Calculated properties

Q: What does r2SCAN give for Zn3S2Te [I-4m2] (-0.5% uniaxial strain along [001])?
A: The cell volume per atom is 22 Å^3/atom.

Q: What does r2SCAN give for CoYH₆ [R3̄m]?
A: The ε(0) is 33.

Q: What does MACE-MPA-0 (machine-learned potential) give for Li₂Ti [P6/mmm]?
A: The formation energy from the elements is 0.4 eV/atom.

Q: What does HSE06 give for BaC₂ [C2/c] (at the lattice parameters of SrC₂)?
A: The computed band gap is 2.4 eV.

Task: estimate the rMS-RPBEl result for AlYO₃ perovskite (ε = +2.4% along [100], all other strain components zero).
Answer: elastic strain energy 5.098 meV/atom and applied uniaxial stress (σ > 0 for tension) 6.675 GPa

Q: What does LDA give for Cu₆Mg₂C [Fm3̄m]?
A: The formation energy from the elements is 0.2 eV/atom.

Q: What does HSE12 give for ordered Ge₀.₃₇₅Si₀.₆₂₅ [I4̄2m]?
A: The cell volume per atom is 21 Å^3/atom.

Task: estimate the EAM (force field) result for Au₅Ta [C2/m] (ε_biax = -1.5% in the (001) plane) (remark: doubtful: it relaxed to a cell whose proportions differ from the given one's by over 8%; without LO-TO splitting).
Answer: highest Γ-point phonon frequency 128 cm^-1

Q: What does SCAN0 give for NaLaS₂ [R3m]?
A: The computed band gap is 4.3 eV.

Q: What does r2SCAN give for Lu2NiZn [Fm-3m] (remark: doubtful: two programs disagree under PBEsol)?
A: The e-ph coupling constant is 0.361.

Q: What does TM give for CuMo [P6₃/mmc]?
A: The formation energy from the elements is 1.1 eV/atom.

Task: estimate the r2SCAN-L result for CdCaGe [P4/nmm] (at the lattice parameters of CaMgGe).
Answer: electronic density of states near the Fermi level (within about 0.2 eV) 0.176 states/eV per atom

Q: What does LAK give for In₆Sr₄O₁₂Te [I4̄3m] (remark: doubtful: it includes the strain energy of another functional's geometry)?
A: The formation energy from the elements is -2.1 eV/atom.

Task: estimate the HSE06 result for Pt [P63/mmc].
Answer: computed band gap 0.0 eV
In the lab, Pt (phase not stated) shows a band gap of 0 eV (a metal, no gap).

Q: What does GFN1-xTB (tight binding) give for Al₂InPAs₂ [P3m1] (uniaxial strain ε = +1% along [0001])?
A: The cell volume per atom is 23 Å^3/atom.

Q: What does PBEsol give for V₂ZnO₆ [C2] (ε_biax = +1.5% in the (100) plane)?
A: The cell volume per atom is 14 Å^3/atom.

Task: estimate the HSE06 result for Mg2HgZn2Te5 [R3m].
Answer: lattice parameter a 4.492 Å, lattice parameter c 55.19 Å, density 5.258 g/cc, average nearest-neighbour interatomic distance 2.730 Å, min. Te–1NN distance 2.664 Å and first-shell Te bond distance (max.) 2.820 Å

Q: What does r2SCAN+rVV10 give for SnSe [I4/mmm] (at a pressure of 2 GPa)?
A: The cell volume per atom is 27 Å^3/atom.
In experiments on SnSe (Fm-3m) at ambient pressure, the volume is 27.27 Å³/atom (diffraction).

Task: estimate the PBEsol result for B19 PtTi.
Answer: electronic density of states near the Fermi level (within about 0.2 eV) 0.983 states/eV per atom and average electron speed at the Fermi level 3.428 10⁵ m/s

Task: estimate the r2SCAN+D3(BJ)-ATM result for ScGaAl2N4 [P3m1] (-0.5% uniaxial strain along [0001]).
Answer: cell volume per atom 12 Å^3/atom

Task: estimate the PET-OMat-S (machine-learned potential) result for Au₂MgCa [P4/mmm].
Answer: C44 26.43 GPa, polycrystalline Poisson's ratio ν (Hill average) 0.341, polycrystalline P-wave velocity 3.157 km/s, polycrystalline transverse sound velocity 1.550 km/s and θD from elastic constants 187.5 K

Q: What does r2SCAN+rVV10 give for InRh₂Y₂ [Immm]?
A: The cell volume per atom is 21 Å^3/atom.

Task: estimate the WC result for Zn₄NiCuPd₆ [I4/mmm].
Answer: electronic density of states near the Fermi level (within about 0.4 eV) 0.618 states/eV per atom

Task: estimate the HSE06 result for Y3GaAl2N6 [P3m1].
Answer: lowest zone-centre optic mode frequency (negative when imaginary) 44.08 cm^-1

Task: estimate the HSE06 result for MgPt₂Sc₃ [P4/mmm].
Answer: electronic density of states near the Fermi level (within about 0.2 eV) 0.446 states/eV per atom

Q: What does r2SCAN give for Si [Ia3̄] (ε = +3% along [001], all other strain components zero)?
A: The lowest zone-centre optic mode frequency (negative when imaginary) is 175.2 cm^-1.

Q: What does PBEsol give for MgHgS2 [R3m]?
A: The electron band mass is 0.10 mₑ.

Q: What does AK13 give for TlZnCsF₄ [I4mm]?
A: The average high-frequency dielectric constant is 2.499, the long-wavelength refractive index n∞ averaged over polarisation directions is 1.581 and the optical birefringence (extraordinary minus ordinary) is -0.034.

Task: estimate the optB86b-vdW result for Ti₂CdO₅ [Cmcm] (remark: doubtful: it includes the strain energy of another functional's geometry).
Answer: formation energy from the elements -2.7 eV/atom

Q: What does PBEsol give for PdCaBa [P2₁/m]?
A: The formation energy from the elements is -0.5 eV/atom.

Task: estimate the HSEsol+SOC result for In₂Se [P3̄m1] (at the lattice parameters of In₂Te).
Answer: computed band gap 0.0 eV

Q: What does SCAN give for Cs2NaNbSe4 [I-42m]?
A: The cell volume per atom is 35 Å^3/atom.